First-principles data

DFT (PBEsol) gives Co5Al4Si (P4/mmm) a volume of 11.1 Å³/atom.

DFT (PBEsol) predicts that cubic perovskite MoBaO3 (+1% uniaxial strain along [001]) has a volume of 12.9 Å³/atom.

r2SCAN+D3(BJ) gives chalcopyrite CuAlS2 (I-42d) a volume of 18.1 Å³/atom. Experimentally, it has a volume of 18.38 Å³/atom (diffraction).

PET-MAD-S 1.6+D3(BJ) (machine-learned potential) predicts that monoclinic SrOBr (C2/m, No. 12) has a volume of 23.9 Å³/atom.

rVV10 predicts that monoclinic InSbSeTe2 (Cm, No. 8) has a volume of 31.0 Å³/atom.

DFT (r2SCAN) predicts that tetragonal ZnNiLa2B (P4/mmm, No. 123) has a volume of 22.4 Å³/atom.

PBEsol+D3 predicts that Cu2Ga (P-3m1) has a volume of 12.0 Å³/atom.

AM05 gives ScAlN2 (P-4m2) (+1% biaxial strain in the (110) plane) a volume of 12.4 Å³/atom.

hybrid DFT (HSE06) gives Rb2CdF2Cl2 (I4/mmm) (at 4.5 GPa) a volume of 21.6 Å³/atom.

MACE-MPA-0 (machine-learned potential) predicts that tetragonal Au2ScZr (P4mm, No. 99) has a volume of 20.0 Å³/atom.

r2SCAN+D3(BJ) gives dolomite-type MgSrC2O6 (+1% biaxial strain in the (0001) plane) a volume of 11.4 Å³/atom.

DFT (r2SCAN) gives BeAg2SnS4 (I-42m) a volume of 21.1 Å³/atom.

DFT-LDA predicts that tetragonal Ca4AsSbO (I4mm, No. 107) (+0.8% biaxial strain in the (100) plane) has a volume of 23.0 Å³/atom.

PBEsol+U+D3(BJ)-ATM gives trigonal Pr2CaS3 (P-3m1, No. 164) a volume of 23.6 Å³/atom.

hybrid DFT (HSE06) gives hexagonal palladium monotelluride (-2.25% uniaxial strain along [0001]) a volume of 21.1 Å³/atom. In experiments on unstrained PdTe (P63/mmc), the volume is 21.17 Å³/atom (diffraction).

DFT (r2SCAN) gives tetragonal Al2GaInP4 (P-4m2, No. 115) a volume of 21.6 Å³/atom.